formula  symmetry  system  method  remark  result  measured
MgRuO$_4$  I4$_1$/amd, No. 141  -  LDA  -  maximum site-projected spin moment 0.769 Bohr magnetons  -
YCr$_2$AlO$_6$  R3, No. 146  R3 order with 12% unlike pairs  r2SCAN  not the ground state  maximum site-projected spin moment 2.604 Bohr magnetons; total energy with respect to the R3 configuration with 100% unlike-atom pairs -2.861 meV per atom  -
Co$_2$PtNi  Amm2, No. 38  -  LDA  -  maximum site-projected spin moment 1.685 Bohr magnetons  -
EuGe$_2$P$_2$  R$\bar{3}$m, No. 166  -  HSE06  -  maximum site-projected spin moment 6.700 Bohr magnetons  -
BiCrI6  C2  -  DD-RSH-CAM  -  maximum site-projected spin moment 3.345 Bohr magnetons  -
MnHgI2  C2/m  -  PBEsol  -  maximum site-projected spin moment 4.169 Bohr magnetons  -
HgMn$_6$Te$_7$  I$\bar{4}$m2, No. 119  -  LAK  -  maximum site-projected spin moment 4.487 Bohr magnetons  -
C$_{14}$H$_{16}$Cu$_2$N$_8$S$_4$  P$\bar{1}$, No. 2  at 0.5 GPa  MN15  -  maximum site-projected spin moment 0.498 Bohr magnetons  -
Cr$_2$MoMnO$_8$  Cm, No. 8  -  HSE03  -  maximum site-projected spin moment 3.407 Bohr magnetons  -
Sr$_2$NiTeO$_6$  Immm, No. 71  spins up-up-down  BEEF-vdW  -  maximum site-projected spin moment 1.557 Bohr magnetons; magnetic energy difference E − E(FM start) -76.70 meV per Ni atom  -
cubic perovskite TlNiF$_3$  -  -  Hartree-Fock  -  maximum site-projected spin moment 1.919 Bohr magnetons  -
In$_2$Ga$_2$ZnCuO$_8$  Pm, No. 6  -1% uniaxial strain along [010]  r2SCAN  -  maximum site-projected spin moment 0.683 Bohr magnetons; ΔE vs. the undeformed cell 0.378 meV per atom; uniaxial stress σ (positive in tension) -1.139 GPa  -
RbCaVI$_2$Cl$_4$  C2, No. 5  spins alternating (001) planes  r2SCAN  -  maximum site-projected spin moment 1.886 Bohr magnetons  -
MnPdPtO$_6$  P$\bar{3}$1c, No. 163  spins ferromagnetic  r2SCAN  -  maximum site-projected spin moment 2.884 Bohr magnetons  -
2H-CuCrO$_2$  -  -1.5% biaxial strain in the (0001) plane  LDA  -  maximum site-projected spin moment 2.614 Bohr magnetons  CuCrO2 (R-3m): ordered moment 2.8 μB (for Cr, give or take 0.2, the largest moment of an elliptical helix, at 5 K, by neutron diffraction, on a single crystal)
HfTiVSe$_6$  Cm, No. 8  -1.5% uniaxial strain along [010]  HSE06+D3(BJ)  -  maximum site-projected spin moment 1.727 Bohr magnetons  -
CrAs$_2$  Pnn2, No. 34  at 7.5 GPa  PBEsol  -  maximum site-projected spin moment 1.887 Bohr magnetons  -
Co$_2$PtPd  P4/mmm, No. 123  spins alternating (100) planes  LDA+SOC  -  maximum site-projected spin moment 1.632 Bohr magnetons; largest orbital moment magnitude on any atom 0.105 Bohr magnetons  -
CuCl$_2$  P2$_1$/c, No. 14  -  LDA (VWN)  -  maximum site-projected spin moment 0.000 Bohr magnetons  CuCl2 (C2/m): ordered moment 0.5 μB (for Cu, at 2 K, by neutron diffraction, on a powder)
Ba$_2$FeTaO$_6$  P4/mmm, No. 123  -0.8% biaxial strain in the (001) plane  HSE12s  not the ground state  maximum site-projected spin moment 4.342 Bohr magnetons  -
CrSiO3  Pmma  spins parallel  HSE06  -  maximum site-projected spin moment 3.676 Bohr magnetons  -
Sr$_2$RuAlO$_6$  Fm$\bar{3}$m, No. 225  +1% biaxial strain in the (001) plane  HSE06  not the ground state  maximum site-projected spin moment 2.077 Bohr magnetons; ΔE vs. the undeformed cell 2.133 meV per atom; mean in-plane normal stress in the tension-positive convention 3.218 GPa  -
Rb$_2$CoF$_6$  Fm$\bar{3}$m, No. 225  -  HSE06  -  maximum site-projected spin moment 0.998 Bohr magnetons  -
K2NiF4-type Rb$_2$NiF$_4$  -  spins up-up-down  r2SCAN  -  maximum site-projected spin moment 1.780 Bohr magnetons; magnetic energy difference E − E(FM start) 0.008 meV per Ni atom  -